Within SevenNet-l3i5+D3(BJ) (machine-learned potential), LiZnAsO4 (No. 82) is found to have a single-crystal elastic constant C44 of 33.83 GPa, a Poisson's ratio ν_H in the Hill approximation of 0.340, a longitudinal wave velocity of the polycrystalline aggregate of 4.703 km s⁻¹, a polycrystalline shear wave velocity of 2.316 km s⁻¹ and an elastic-constant Debye temperature T_D of 328.6 K. Within r2SCAN meta-GGA, Ag2Pd2AuSn (No. 1) is found to have an average bond length from Pd to its 12 closest atoms of 2.890 Å. Within WC, La6SbPSe4 (No. 12) is found to have a N(E) within ~0.4 eV of E_F of 0.512 states/eV per atom. Within PET-MAD-S 1.6 (machine-learned potential), NaAgCdGeSe4 (No. 82) (+1% uniaxial deformation along [100]) is found to have a frequency of the lowest Γ-point optical mode (negative values denote imaginary frequencies) of 29.07 cm^-1. TiB (Cmcm) was studied in r2SCAN-L, where its cell volume per atom equals 10.6 Å³/atom. As measured, TiB (Pnma) has a volume of 10.67 Å³/atom (diffraction). Within r2SCAN+rVV10, Ga5As4Sb (I-4) (remark: doubtful: it includes the strain energy of another functional's geometry) is found to have an E_form of -0.38 eV/atom. NaBiHf2O6 (No. 146) was studied in r2SCAN meta-GGA, where its frequency of the lowest Γ-point optical mode (negative values denote imaginary frequencies) equals 100.5 cm^-1. Within r2SCAN+rVV10+SOC, FrCsAt2 (No. 123) ((001) biaxial strain, ε = -1.6%) is found to have a cell volume per atom of 50.3 Å³/atom.